Calculated properties

We ran hybrid DFT (HSE06) on rhombohedral ordered Cd$_{0.6}$Mg$_{0.4}$Se [#160] and found that its V/N is 27.9 Å³ per atom.

When LiThNS [R-3m] (on the lattice of LiThNSe) is calculated with hybrid DFT (HSE06), the calculated band gap E$_{g}$ is 2.78 eV.

When hexagonal lutetium monoxide [#194] is calculated with DFT (r2SCAN), the ρ(300 K) is 38.7 uOhm cm.

When orthorhombic MgY$_{2}$O$_{4}$ [#63] is calculated with MACE-MPA-0 (machine-learned potential), the ΔH$_{f}$ is -3.21 eV/atom.

We ran hybrid DFT (HSE06) on tetragonal ordered Mg$_{0.5}$Zn$_{0.5}$BeS$_{2}$ [#111] (under biaxial strain of -1% in the (001) plane) and found that its relative change in the (001) interplanar spacing is 0.943 %.

When monoclinic ordered Ba$_{0.25}$Sr$_{0.5}$Ca$_{0.25}$S [#10] is calculated with DFT (PBEsol), the ε(0) is 13.9.

When tetragonal LaPdGe$_{2}$Si [#107] (under biaxial strain of +2% in the (100) plane) is calculated with DFT (LDA), the V/N is 19.1 Å³ per atom.

We ran hybrid DFT (HSE06) on monoclinic strontium metaniobate [#12] and found that its calculated band gap E$_{g}$ is 5.21 eV. As measured, SrNb2O6 (P21/c) has a band gap of 4.18 eV (powder, UV-vis diffuse reflectance absorption edge).

We ran r²SCAN+D3(BJ)-ATM on tetragonal ordered In$_{0.4}$Ga$_{0.2}$Al$_{0.4}$P [#119] and found that its mean high-frequency relative permittivity is 8.586 and its n$_{∞}$ (orientational average) is 2.930.

We ran DFT (PBEsol) on tetragonal Nb$_{2}$CuGe [#123] and found that its elastic stiffness coefficient c$_{13}$ is 152.5 GPa, its elastic stiffness coefficient c$_{33}$ is 239.9 GPa, its elastic stiffness coefficient c$_{44}$ is 110.5 GPa and its Voigt-Reuss-Hill Poisson ratio ν$_{VRH}$ is 0.368.

We ran DD-r²SCANH on trigonal Na$_{3}$ClBr$_{2}$ [#164] and found that its calculated band gap E$_{g}$ is 7.41 eV.

We ran DFT (LDA) on cubic V$_{3}$Ir [#225] and found that its V/N is 12.8 Å³ per atom. As measured, V3Ir (Pm-3n) has a volume of 13.70 Å³/atom (diffraction).

We ran DFT (LDA) on monoclinic ordered Al$_{0.25}$Ga$_{0.75}$P$_{0.5}$Sb$_{0.5}$ [#5] (under biaxial strain of -3% in the (100) plane) and found that its V/N is 22.7 Å³ per atom.

When tetragonal Cd$_{3}$Mn$_{2}$SeTe$_{4}$ [#119] is calculated with hybrid DFT (HSE06) (remark: not the ground state), the magnetic moment per atom is 1.00 μ_B/atom.

We ran PET-OMAD-S (machine-learned potential) on rhombohedral B$_{5}$N$_{2}$PAs$_{2}$ [#160] and found that its V/N is 10.0 Å³ per atom.

We ran hybrid DFT (HSE06) on trigonal ScInAlN$_{3}$ [#156] (uniaxial strain ε = -2.25% along [1-100]) and found that its calculated band gap E$_{g}$ is 2.80 eV.